* NbSn2S6 [P-3m1]: rev-vdW-DF2 mass per unit volume 4.461 g/cm³, average nearest-neighbor distance 2.551 Å, unit cell dimension a 3.578 Å, lattice parameter c 17.54 Å, average distance from the Nb site to its 6 nearest neighbors 2.524 Å
* Y2CoIn8 [P4/mmm]: DFT-PBE mass per unit volume 7.397 g/cm³, average nearest-neighbor distance 3.012 Å, unit cell dimension a 4.607 Å, lattice parameter c 12.22 Å, average distance from the In site to its first coordination shell 3.178 Å
* MgLaLuO4 [I4mm]: DFT-r2SCAN mass per unit volume 7.601 g/cm³, average nearest-neighbor distance 2.054 Å, unit cell dimension a 3.815 Å, lattice parameter c 12.07 Å, average distance from the Lu site to its 9 nearest neighbors 2.539 Å
* Zn2NCl [P3m1]: PBE+D3(BJ) mass per unit volume 4.534 g/cm³, average nearest-neighbor distance 2.052 Å, unit cell dimension a 3.439 Å, lattice parameter c 6.444 Å, average distance from the Cl site to its 3 nearest neighbors 2.440 Å
* Ti3Mo3C2O4 [P-3m1]: DFT-r2SCAN mass per unit volume 6.973 g/cm³, average nearest-neighbor distance 2.173 Å, unit cell dimension a 2.892 Å, lattice parameter c 17.08 Å, average distance from the O site to its 6 nearest neighbors 2.230 Å
* CdBe3F8 [C2/m]: DFT-PBEsol mass per unit volume 4.404 g/cm³, average nearest-neighbor distance 1.719 Å, unit cell dimension a 8.370 Å, cell length b 5.988 Å, lattice parameter c 4.396 Å, lattice parameter β (conventional cell) 94.20 deg
* MgCuNF [P3m1]: DFT-PBEsol mass per unit volume 3.770 g/cm³, average nearest-neighbor distance 1.868 Å, unit cell dimension a 3.311 Å, lattice parameter c 5.606 Å, average distance from the Cu site to its first coordination shell 1.774 Å
* ThPd2H2 [P6/mmm]: DFT-r2SCAN mass per unit volume 10.94 g/cm³, average nearest-neighbor distance 1.980 Å, unit cell dimension a 4.661 Å, lattice parameter c 3.606 Å, average distance from the Pd site to its 2 nearest neighbors 1.803 Å
* Cu2OSe [P-6m2]: DFT-PBEsol mass per unit volume 6.032 g/cm³, average nearest-neighbor distance 2.017 Å, unit cell dimension a 3.756 Å, lattice parameter c 15.02 Å, average distance from the O site to its first coordination shell 2.111 Å
* orthorhombic lanthanum scandate [Pnma]: DFT-PBEsol mass per unit volume 5.875 g/cm³, average nearest-neighbor distance 2.147 Å, unit cell dimension a 5.773 Å, cell length b 8.047 Å, lattice parameter c 5.642 Å, average distance from the Sc site to its 6 nearest neighbors 2.099 Å; vs measured: density = 5.786 g/cm³ (perovskite, from unit-cell volume), a = 5.794, b = 8.095, c = 5.678 Å (295 K, on the paper's own axes)
* Sn3S2Se4 [Cm]: PBE+D3(BJ) mass per unit volume 5.529 g/cm³, average nearest-neighbor distance 2.655 Å, unit cell dimension a 19.64 Å, cell length b 3.787 Å, lattice parameter c 5.945 Å, lattice parameter β (conventional cell) 90.01 deg
* TiGe3O6 [P4/mmm]: DFT-PBEsol mass per unit volume 5.519 g/cm³, average nearest-neighbor distance 2.026 Å, unit cell dimension a 3.808 Å, lattice parameter c 7.506 Å, average distance from the Ge site to its first coordination shell 2.519 Å